{"formula": "Sb2Te3", "sg": "C2/c", "xc": "r2SCAN+D3(BJ)", "remark": "doubtful: it includes the strain energy of another functional's geometry", "energy difference ΔE with respect to the C2/m phase [meV per atom]": 92.33}
{"formula": "ordered ZnS₀.₈Se₀.₂", "sg": "R3m", "case": "at 3 GPa", "xc": "PBE+D4", "direction-averaged hole mass m_h (harmonic mean) [mₑ]": 0.402}
{"formula": "Ag2 Co1 O4 V1", "sg": "P2/c", "xc": "PBE+U", "magnetic moment per atom [μB/atom]": 0.50}
{"formula": "Ni1 P1 Se3", "sg": "R3", "xc": "rev-vdW-DF2", "remark": "doubtful: the gap is so narrow that the bands may be inverted", "direction-averaged hole mass m_h (harmonic mean) [mₑ]": 0.835}
{"formula": "Pb4 S5 Sb2 Te2", "sg": "R3̄m", "xc": "r2SCAN+rVV10", "volume per atom [A^3/atom]": 27.7}
{"formula": "BN", "sg": "F-43m", "case": "+1.5% biaxial strain in the (111) plane", "xc": "DFT (PBE)", "lowest zone-centre optic mode frequency (negative when imaginary) [cm^-1]": 977.6, "direction-averaged optical dielectric constant": 4.647, "direction-averaged n(0)": 2.156, "birefringence (n_e − n_o)": -0.026, "measured": "unstrained BN (cubic (zincblende), F-43m): refractive index = 2.117 (at 589 nm, 300 K); unstrained BN (hexagonal layered (hBN), P63/mmc): size of the birefringence = 0.9 (single crystal, at 250 nm, optically negative, imaging spectroscopic ellipsometry); unstrained BN (zincblende, F-43m): electronic permittivity = 4.5"}
{"formula": "karelianite (V₂O₃)", "case": "+1.5% uniaxial strain along [0001]", "xc": "DFT (PBE)", "volume per atom [A^3/atom]": 10.2, "measured": "unstrained V2O3 (R-3c): volume = 9.88 Å³/atom (diffraction)"}
{"formula": "Al1 Ga2 N4 Sc1", "sg": "Pm", "xc": "PET-OMAD-S+D3(BJ) (machine-learned potential)", "compression modulus [GPa]": 178}